Computed values

| Formula | Functional | Lattice parameter a [angstrom] | Lattice constant b [angstrom] | c lattice constant [angstrom] | ρ_calc [g cm⁻³] | ⟨dNN⟩ [angstrom] | Cell angle beta (conventional cell) [°] | measured |
|---|---|---|---|---|---|---|---|---|
| molybdic anhydride-II | rev-vdW-DF2 | 3.902 | 3.703 | 7.262 | 4.684 | 1.770 | 103.4 | a = 3.954, b = 3.687, c = 7.095 Å (on the paper's own axes); MoO3 (orthorhombic, Pnma): density 4.6 g/cm³ |